First-principles data

Q: What does r²SCAN0 give for rhombohedral copper(I) ferrite?
A: The spin moment of Fe is 4.12 μB.
In the lab, it shows an ordered moment of 4.4 μB (for Fe, by neutron diffraction).